Within DFT-PBEsol, K4CdP2 (R-3m) (+0.8% uniaxial strain along [11-20]) is found to have a computed band gap of 0.85 eV.
A two-dimensional (2D) nanosheet of ZrSSe was studied in DFT-PBE, where its computed smallest direct gap equals 1.235 eV.
Co₂GeSi (P4/mmm) (pressurized to 8 GPa) was studied in DFT-PBEsol, where its net magnetic moment equals 0.21 μB/atom.
Within PET-OMat-S (machine-learned potential), CsCu₂I₃ (Cmcm) (remark: without LO-TO splitting) is found to have a highest zone-center phonon frequency of 143 cm-1.
Within DFT-PBE, FeCo₃Se₈ (R3̄) is found to have a formation energy of -0.29 eV/atom.
Within DFT-PBEsol, HfCr₄C₅ (R3̄m) is found to have a spin polarisation near the Fermi level of 48.03 % and a largest spin moment on one atom of 1.199 μB.
Within PBE+U, Ba3MnV2O9 (P63/mmc) is found to have a largest spin moment on one atom of 4.550 μB.
Within DFT-PBE, LiErSe₂ (R3̄m) ((0001) biaxial strain, ε = -1.2%) is found to have a net magnetic moment of 0.72 μB/atom.
filled skutterudite CaOs₄Sb₁₂ was studied in PET-OMAD-S (machine-learned potential), where its formation energy equals -0.11 eV/atom.
In the lab, unstrained CdZnC4N4S4 (I-4) shows a = 11.135, c = 4.376 Å (X-ray diffraction). Within DFT-PBEsol, CdZnC₄N₄S₄ (I4̄) ((001) biaxial strain, ε = +1.2%) is found to have a lattice constant a of 11.16 Å, a lattice constant c of 4.572 Å, a density of 2.392 g/cm³, a mean distance to the nearest neighbour of 1.460 Å, a shortest distance from C to its first shell of neighbours of 1.175 Å and a longest distance from C to its first shell of neighbours of 1.175 Å.
CaGa₂Si₂O₈ (P3̄c1) was studied in MACE-MPA-0 (machine-learned potential), where its bulk modulus equals 90 GPa.
Within DFT (r2SCAN), Li2Mn3GaO8 (R-3m) (at 4 GPa) is found to have a density of states within about 0.4 eV of the Fermi level of 0.195 states/eV per atom, a spin polarisation near the Fermi level of -77.26 % and a largest spin moment on one atom of 2.551 μB.
MnCoPdNi (Pmm2) (+3% biaxial strain in the (001) plane) was studied in MACE-MPA-0 (machine-learned potential), where its volume equals 13.4 Å³/atom.
PbGeCSe (R3m) (on the lattice of PbSnCSe) was studied in rev-vdW-DF2 (remark: doubtful), where its density of states within about 0.2 eV of the Fermi level equals 0.143 states/eV per atom.
Within r2SCAN+rVV10, Y₃Ga₈ (Immm) (with the lattice vectors of Ca₃Ga₈) is found to have a density of states within about 0.4 eV of the Fermi level of 0.286 states/eV per atom.
As measured, Ge2N2O (Cmc21) has a volume of 13.68 Å³/atom (diffraction). Within SevenNet-l3i5 (machine-learned potential), Ge₂N₂O (Cmc2₁) is found to have a volume of 14.2 Å³/atom.
Within DFT (r2SCAN), Ta₃VO₁₀ (Pm) ((001) biaxial strain, ε = -1.5%) is found to have a longest distance from O to its first shell of neighbours of 2.214 Å and a strain normal to the (001) plane of 1.234 %.
In₂GaAlSe₆ (R3) was studied in SevenNet-0 (machine-learned potential), where its formation energy equals -0.50 eV/atom.
Within DFT (r2SCAN), GeTi3O8 (P312) (-4.5% uniaxial strain along [0001]) (remark: doubtful) is found to have a hole mass (harmonic mean over directions) of 2.661 m_e.
SiGe (Cm) was studied in DFT (r2SCAN), where its lowest optical phonon at the zone centre (negative if imaginary) equals 97.22 cm⁻¹.
hexagonal NiSe (P6₃/mmc) (+2% biaxial (112̄0) strain at constant perpendicular cell length) was studied in PET-MAD-S 1.6 (machine-learned potential), where its energy relative to the unstrained cell equals 8.554 meV/atom and its mean in-plane stress, positive in tension equals 4.266 GPa.
HfSn2SiO8 (Cmmm) (+1.5% biaxial strain in the (001) plane) was studied in DFT-PBE, where its hole mass (harmonic mean over directions) equals 1.988 m_e, its energy relative to the unstrained cell equals 4.952 meV/atom and its mean in-plane stress, positive in tension equals 4.476 GPa.
PdFeZn₂ (P4/mmm) was studied in SevenNet-0 (machine-learned potential) (remark: doubtful: it relaxed to a cell whose proportions differ from the given one's by over 8%), where its lowest optical phonon at the zone centre (negative if imaginary) equals 78.90 cm⁻¹.
GaAlN₂ (R3m) (25% unlike-species pairs, R3m ordering) was studied in DFT (r2SCAN), where its volume equals 10.9 Å³/atom.